Task: estimate the SevenNet-l3i5 (machine-learned potential) result for Sc6O (No. 162) (-3% [0001] uniaxial strain).
Answer: atomic volume 20.0 Å³ per atom

Q: What does SevenNet-l3i5 (machine-learned potential) give for TiWSi (No. 107)?
A: The atomic volume is 14.7 Å³ per atom.

Q: What does DFT (PBEsol) give for Zr2InAs (R3m)?
A: The atomic volume is 21.8 Å³ per atom.

Task: estimate the AM05 result for Cd2HgZnSe4 (No. 115).
Answer: atomic volume 27.5 Å³ per atom

Q: What does DFT (PBEsol) give for MgP4O8 (P-1)?
A: The atomic volume is 12.9 Å³ per atom.

Task: estimate the r2SCAN+SOC result for Zr4O (No. 221).
Answer: atomic volume 18.8 Å³ per atom

Q: What does PET-OMat-S+D3(BJ) (machine-learned potential) give for CaFeOS (P21)?
A: The atomic volume is 18.0 Å³ per atom.
In the lab, CaFeOS (P63mc) shows a volume of 17.29 Å³/atom (293 K, diffraction).

Q: What does vdW-DF-cx give for Rb3NaAuICl2 (Pm)?
A: The atomic volume is 36.6 Å³ per atom.

Q: What does DFT-LDA give for Ta3CN2 (No. 38)?
A: The atomic volume is 11.3 Å³ per atom.

Q: What does HSE06 hybrid DFT give for Nb2Ru2CN (No. 6)?
A: The atomic volume is 12.3 Å³ per atom.

Q: What does SevenNet-l3i5 (machine-learned potential) give for PdTe2 (P-3m1) (+1% uniaxial strain along [11-20])?
A: The atomic volume is 25.3 Å³ per atom.
Measurements on unstrained PdTe2 (P-3m1) find a volume of 23.90 Å³/atom (113 K, diffraction).

Q: What does MACE-MPA-0 (machine-learned potential) give for LuGeNO2 (No. 74)?
A: The atomic volume is 10.7 Å³ per atom.

Task: estimate the TM result for Re2N (No. 194).
Answer: atomic volume 11.4 Å³ per atom

Q: What does vdW-DF2 give for Ti3Ru (No. 71)?
A: The atomic volume is 16.6 Å³ per atom.

Q: What does r2SCAN meta-GGA give for Al2B3P5 (Imm2)?
A: The atomic volume is 14.8 Å³ per atom.

Task: estimate the PET-OMAD-S (machine-learned potential) result for chalcopyrite GaAlP2.
Answer: atomic volume 20.3 Å³ per atom

Task: estimate the PET-MAD-S 1.6 (machine-learned potential) result for SnGePb6 (No. 156).
Answer: atomic volume 38.3 Å³ per atom

Task: estimate the r2SCAN meta-GGA result for TlNbO3 (No. 99).
Answer: atomic volume 16.0 Å³ per atom

Q: What does vdW-DF3-opt1 give for MgBeSi2P4 (No. 82)?
A: The atomic volume is 18.8 Å³ per atom.

Q: What does rVV10 give for GeSbSe3 (No. 148) (+1% [1-100] uniaxial strain)?
A: The atomic volume is 27.8 Å³ per atom.

Task: estimate the mBEEF result for Rh2CdGa3 (No. 69).
Answer: atomic volume 17.8 Å³ per atom

Task: estimate the DFT-LDA result for Ga4AlSb3As2 (No. 44).
Answer: atomic volume 25.8 Å³ per atom

Q: What does r2SCAN meta-GGA give for CaMg2P2 (No. 164) (-2.4% [0001] uniaxial strain)?
A: The atomic volume is 21.2 Å³ per atom.

Task: estimate the PET-OMat-S (machine-learned potential) result for Sn (No. 223).
Answer: atomic volume 28.2 Å³ per atom
In the lab, Sn (I41/amd) shows a volume of 27.05 Å³/atom (diffraction).

Q: What does r2SCAN meta-GGA give for Ba2CuAuO4 (No. 123) ((100) in-plane biaxial strain of -2%)?
A: The atomic volume is 16.4 Å³ per atom.

Q: What does HSE06 hybrid DFT give for Cd2Be2STe3 (No. 156)?
A: The atomic volume is 26.3 Å³ per atom.

Q: What does PET-OMAD-S (machine-learned potential) give for Ta3Ga2B2 (No. 71)?
A: The atomic volume is 13.0 Å³ per atom.

Q: What does r2SCAN meta-GGA give for MnIr5 (No. 10)?
A: The atomic volume is 14.0 Å³ per atom.

Q: What does HSE06 hybrid DFT give for Cs2AgRhH6 (No. 164)?
A: The atomic volume is 18.5 Å³ per atom.

Q: What does r2SCAN meta-GGA give for B3PAsSb (No. 156)?
A: The atomic volume is 14.5 Å³ per atom.

Task: estimate the r2SCAN meta-GGA result for BaMgCu2P2 (No. 164) ((11-20) in-plane biaxial strain of -0.5%).
Answer: atomic volume 18.6 Å³ per atom

Task: estimate the MS-B86bl result for Hf2Si3C4Ge (No. 160) (external pressure of 6 GPa).
Answer: atomic volume 13.9 Å³ per atom